Task: estimate the r2SCAN+D3(BJ) result for C₆H₁₀N₂O₄ (space group Ibam) (at a pressure of 2 GPa).
Answer: mean atomic volume 7.3 Å³ per atom
When C6H10N2O4 (Ibam) at ambient pressure is measured, the volume is 8.17 Å³/atom (293 K, diffraction).

Task: estimate the GGA-PBEsol result for calcite-type manganese carbonate (remark: doubtful).
Answer: harmonic average of the effective mass of holes over crystal directions 3.134 m_0

Q: What does r²SCAN give for YPdGa (space group P6̄2m) (-2.4% equibiaxial strain in (0001), other strain components zero) (remark: doubtful)?
A: The mean density of states in a window of roughly ±0.2 eV centred on E_F is 0.629 states/eV per atom and the ΔE vs. the undeformed cell is 17.72 meV per atom.

Q: What does r²SCAN give for FeCo₂Ni (space group I4̄m2) ((001)-plane biaxial strain: +1.6%)?
A: The calculated electronic band gap is 0.00 eV.